CaPdSn (space group Pnma)
functional: r2SCAN
volume per atom: 22.7 Å3/atom

α-AlF3 (space group R-3c)
functional: PBE
volume per atom: 11.7 Å3/atom
lab value: volume = 10.92 Å³/atom (diffraction)

Ca2BeIrO6 (space group Pc)
functional: r2SCAN
volume per atom: 11.5 Å3/atom

tetragonal Tl3Hg2F7 (space group I4/mmm)
functional: r2SCAN
volume per atom: 19.3 Å3/atom

monoclinic lithium manganese dioxide (space group P21/c)
functional: r²SCAN+U+rVV10
volume per atom: 8.8 Å3/atom
lab value: LiMnO2 (Pmmn): volume = 9.23 Å³/atom (diffraction)

CaCu3Mn3RuO12 (space group R-3)
functional: r2SCAN
volume per atom: 9.5 Å3/atom

monoclinic Al(CO3)(OH) (space group Cc)
functional: HSE06
volume per atom: 11.0 Å3/atom

rhombohedral MnMo2O4 (space group R-3m)
functional: r²SCAN+U
volume per atom: 12.5 Å3/atom

triclinic FrFeSn2O6 (space group P-1)
functional: r2SCAN
volume per atom: 18.7 Å3/atom

orthorhombic Cs2CoO3 (space group Cmce)
functional: r²SCAN+U
volume per atom: 21.7 Å3/atom

monoclinic In2HfWO8 (space group P2)
functional: r²SCANh
volume per atom: 12.2 Å3/atom

rhombohedral Al4Si2C5 (space group R-3m)
functional: PBE
volume per atom: 11.2 Å3/atom

tetragonal Ba3CdIn2O5S2 (space group I-4m2)
functional: r2SCAN
volume per atom: 19.3 Å3/atom

tetragonal ordered Mg0.5Zn0.5Se (space group I-42d)
functional: r2SCAN
volume per atom: 24.5 Å3/atom

monoclinic lithium indium double tungstate (space group C2/c)
functional: HSE06
volume per atom: 11.6 Å3/atom
lab value: volume = 11.47 Å³/atom (293 K, diffraction)

tetragonal yttrium platinum borocarbide (space group I4/mmm)
functional: r2SCAN
volume per atom: 12.8 Å3/atom